DFT (PBEsol) predicts that rock-salt CsCl in Fm-3m (-2% uniaxial strain along [110]) has a calculated smallest direct gap of 4.959 eV. When unstrained CsCl (Pm-3m) is measured, the band gap is 8.3 eV.
DFT (PBE) predicts that M'-type YTaO<sub>4</sub> (+3% (100) biaxial strain) has a calculated smallest direct gap of 4.375 eV. When unstrained YTaO4 (C2/c) is measured, the band gap is 5.0 eV (transmittance).
mBJ gives orthorhombic SnTiSi<sub>2</sub>O<sub>8</sub> in Pmmm a calculated smallest direct gap of 2.383 eV.
hybrid DFT (HSE06) predicts that Al3As2Sb in Imm2 has a calculated smallest direct gap of 1.788 eV.
GFN1-xTB (tight binding) gives monoclinic GeSi<sub>7</sub> in Cm a calculated smallest direct gap of 0.552 eV.
DFT (PBEsol) gives rhombohedral Ti<sub>5</sub>Pt<sub>5</sub>Ge<sub>3</sub>Si<sub>2</sub> in R3m a calculated smallest direct gap of 1.250 eV.
GW (G₀W₀@PBE) gives cubic perovskite CsCaF<sub>3</sub> (under +1.12% shear between [110] and [001]) a calculated smallest direct gap of 10.51 eV.
GW (G₀W₀@LDA) gives ZnSe in P4/nmm a calculated smallest direct gap of 2.358 eV. Experimentally, ZnSe (sphalerite, F-43m) has a band gap of 2.58 eV (at Γ).
DFT (PBE) gives rhombohedral AlGa<sub>3</sub>O<sub>6</sub> in R3 (+2% (0001) biaxial strain) a calculated smallest direct gap of 2.810 eV. Experimentally, Al0.5Ga1.5O3 (alloy, monoclinic beta, C2/m) has a band gap of 5.15 eV (film, XPS energy loss onset).
DFT (PBE) gives willemite-II Si3N4 in I-43d (-2.4% uniaxial strain along [111]) a calculated smallest direct gap of 4.003 eV. In the lab, unstrained Si3N4 (γ, spinel, Fd-3m) shows a band gap of 5.05 eV.
GW (G₀W₀@PBE) gives Cs2TaNbO6 in Fm-3m a calculated smallest direct gap of 2.337 eV.
revPBE gives α-NaS in P-62m a calculated smallest direct gap of 1.706 eV.
PBE0@PBE predicts that FeSi-type RuSi in P2<sub>1</sub>3 has a calculated smallest direct gap of 1.284 eV. Experiment gives RuSi (P213) a band gap of 0.31 eV (activated resistivity).
HSE06@PBE predicts that SiO2 in I4/mmm (at 3 GPa) has a calculated smallest direct gap of 7.180 eV. As measured, SiO2 (P42/mnm) at ambient pressure has an optical gap of 8.75 eV (single crystal, 290 K, optical absorption threshold).
HSE06@PBE predicts that cubic CsAlO<sub>2</sub> in Fd-3m (-1% (001) biaxial strain) has a calculated smallest direct gap of 6.265 eV.
DFT (PBEsol) gives a two-dimensional structure of WSTe (+1% equibiaxial in-plane strain) a calculated smallest direct gap of 1.560 eV.
hybrid DFT (HSE06) predicts that tetragonal Mg<sub>2</sub>SnZnO<sub>4</sub> in I4mm (P = 6 GPa) has a calculated smallest direct gap of 3.621 eV.
GW (G₀W₀@PBE) predicts that trigonal B<sub>2</sub>AlP<sub>2</sub>As in P3m1 (+2.4% [0001] uniaxial strain, lateral dimensions fixed) has a calculated smallest direct gap of 2.411 eV.
hybrid DFT (HSE06) predicts that cubic Zn<sub>3</sub>P<sub>2</sub> in Ia-3 has a calculated smallest direct gap of 1.115 eV. As measured, Zn3P2 (P42/nmc) has a band gap of 1.5 eV.
HSE06@PBE predicts that monoclinic Sn<sub>2</sub>Ge<sub>3</sub>SiN<sub>8</sub> in C2/m has a calculated smallest direct gap of 2.116 eV.
DFT (PBE) predicts that hexagonal In<sub>2</sub>Te<sub>3</sub> in P6<sub>1</sub> has a calculated smallest direct gap of 0.876 eV. As measured, In2Te3 (F-43m) has a smallest direct gap of 1.14 eV (298 K).
DFT (LDA) gives a sheet of SnO2 (on the lattice of PtO2) a calculated smallest direct gap of 3.738 eV.
WC predicts that monoclinic CsRbSnBr<sub>3</sub>I<sub>3</sub> in C2 has a calculated smallest direct gap of 0.598 eV.
DFT (PBE) gives monoclinic HfSn<sub>3</sub>O<sub>8</sub> in P2/m a calculated smallest direct gap of 1.500 eV.
hybrid DFT (HSE06) predicts that CuPt-ordered InGaAs<sub>2</sub> in R3m has a calculated smallest direct gap of 0.233 eV. As measured, Ga0.5In0.5As (alloy, F-43m) has a band gap of 0.72 eV (polycrystal, 300 K, direct, n = 5e16 to 2.5e18 cm-3, photoconductivity).
B3PW91 gives cubic GeTe (remark: doubtful: the step to a band edge, which was taken from another method's bands, may not hold here) a calculated smallest direct gap of 0.732 eV.
DFT (PBE) gives tetragonal YSc<sub>4</sub>GaN<sub>6</sub> in P4mm (remark: doubtful: the gap is so narrow that the bands may be crossed or inverted) a calculated smallest direct gap of 0.098 eV.
PW91 predicts that cubic perovskite PbSnO3 in Pm-3m has a calculated smallest direct gap of 2.471 eV. As measured, PbSnO3 (Fd-3m) has a band gap of 2.8 eV (powder, UV-vis diffuse reflectance).
HSE06@PBE gives PbFCl-type ZrOS a calculated smallest direct gap of 1.880 eV.
HSE06@PBE gives trigonal Zr<sub>3</sub>S<sub>5</sub>Se in P3m1 a calculated smallest direct gap of 2.083 eV.
GW (G₀W₀@PBE) gives orthorhombic CsPbClI<sub>2</sub> in Pmmm a calculated smallest direct gap of 3.647 eV.
PBE+SOC predicts that hexagonal CsF in P6<sub>3</sub>/mmc has a calculated smallest direct gap of 4.760 eV.